Simulation summary

HSE06 gives the (11-20) surface of InAl3P3Sb [R3m] (4.1 Å film) a surface energy of 0.57 J/m².
In the lab, Hf3N4 (I-43d) shows a band gap of 2.05 eV (soft X-ray absorption and emission spectroscopy). HSE06 predicts that Th3P4-type trihafnium tetranitride has a calculated widest gap near the Fermi level of 2.011 eV and a calculated gap between filled and empty levels of 2.011 eV.
Experimentally, CaGeO3 (Pnma) has a volume of 10.32 Å³/atom (diffraction). PBEsol gives calcium metagermanate perovskite [No. 62] a volume of 10.4 Å³ per atom.
MS-PBEl predicts that Ge2Pd2Th(1 0 0) surface [No. 139] (6.4 Å thin film) has a density of states within about 0.2 eV of the Fermi level of 0.619 states/eV per atom.
r2SCAN+SOC predicts that a neutral germanium vacancy (next to 5 Ge, 3 Nb and 2 Ta) in ordered Ta0.5Nb0.5Ge2 [No. 12] (supercell of 48 atoms) has a density of states within about 0.4 eV of the Fermi level of 0.363 states/eV per atom.
LDA gives PtSe6Sn2 [No. 162] (remark: doubtful: it relaxed to a cell whose proportions differ from the given one's by over 8%) an elastic constant C44 of 12.23 GPa and a Poisson's ratio (Hill average) of 0.303.
optPBE-vdW gives a neutral potassium vacancy (next to 6 Bi and 8 K) in AuBi2K5 [No. 166] (supercell of 32 atoms) (remark: doubtful) a net spin moment of the cell of 0.972 μB.
SevenNet-0 (machine-learned potential) predicts that a neutral zinc-on-magnesium antisite defect in MgO3Zn2 [No. 164] (48-atom supercell, elemental reference states) has a defect formation energy of 2.79 eV.
HSE06 predicts that As6BGa3In2 [No. 6] has a median energy of the optical transitions of 4.561 eV.
SCAN+rVV10 predicts that substitutional hafnium on the potassium site in Ag2K [No. 194] (site fraction 1/12) (remark: doubtful: it includes the strain energy of another functional's geometry) has a substitution energy of 1.99 eV.
HISS gives CoPdSb2(10-10) surface [No. 164] (17.1 Å thin film) a calculated band gap of 0.00 eV.
SCAN+rVV10 predicts that AuBNi3Y [No. 162] has a density of states within about 0.4 eV of the Fermi level of 0.433 states/eV per atom.